Crystal, Symmetry, Case, Theory, Volume per atom [Å3/atom], observed
SrMg2N2, P-3m1, -, DFT (PBEsol), 14.2, -
RuRh, P-3m1, -, DFT (PBEsol), 13.4, -
Ru2GeHf, P4/mmm, -, MACE-MPA-0 (machine-learned potential), 15.3, -
antifluorite Mg2Si, -, -, SCAN, 21.1, volume 21.22 Å³/atom (diffraction)
ZrF2, I4/mmm, -, PET-OMat-S (machine-learned potential), 13.8, -
Li2ZrN2, P-3m1, -0.8% equibiaxial strain in (0001), DFT (PBEsol), 9.9, -
zinc-blende AlP, F-43m, +1% equibiaxial strain in (001), PET-OMat-S (machine-learned potential), 21.1, -
C, Fd-3m, -0.8% equibiaxial strain in (001), LCBOP (force field), 5.6, "unstrained C (Fd-3m): volume 5.67 Å³/atom (323 K, diffraction)"
B3N2As, I-4m2, -, DFT (PBEsol), 8.1, -
Cu, -, -, MACE-MPA-0 (machine-learned potential), 12.1, volume 11.83 Å³/atom (diffraction)
ordered Mg0.5Zn0.5O, P3m1, -2% equibiaxial strain in (0001), PET-OMat-S (machine-learned potential), 12.0, -
rock-salt HfN, Fm-3m, -, SevenNet-0 (machine-learned potential), 11.7, volume 11.53 Å³/atom (diffraction)
InN, -, uniaxially strained by +0.5% along [0001], PBE+D4, 15.7, unstrained InN (P63mc): volume 15.39 Å³/atom (diffraction)
beta-SiC, -, +1.5% equibiaxial strain in (110), GFN1-xTB (tight binding), 11.5, unstrained SiC (F-43m): volume 10.35 Å³/atom (diffraction)
B11 ZrAg, -, under 9 GPa pressure, DFT (PBEsol), 18.2, ZrAg (P4/nmm) at ambient pressure: volume 19.85 Å³/atom (diffraction)
Pd, -, -, r2SCAN meta-GGA, 14.9, volume 14.75 Å³/atom (diffraction)
LaSi2, I4/mmm, -, PET-OMat-S (machine-learned potential), 25.6, -
bcc Ba, -, -, PET-OMat-S (machine-learned potential), 63.9, "volume 62.50 Å³/atom (5 K, diffraction)"
Si, -, -, PET-OMat-S (machine-learned potential), 20.4, volume 20.02 Å³/atom (diffraction)
rock-salt CaTe, -, under 1.5 GPa pressure, r2SCAN meta-GGA, 31.4, CaTe (Fm-3m) at ambient pressure: volume 31.93 Å³/atom (diffraction)
B2 YZn, Pm-3m, -, DFT (PBEsol), 21.8, volume 22.56 Å³/atom (diffraction)
hcp Ag, -, -, PBE+rVV10L, 17.4, volume 17.81 Å³/atom (diffraction)
ordered Cd0.25Hg0.75Te, P-43m, -, PET-OMAD-S (machine-learned potential), 34.5, -
oldhamite (CaS), -, -, DFT (PBEsol), 22.4, volume 23.03 Å³/atom (diffraction)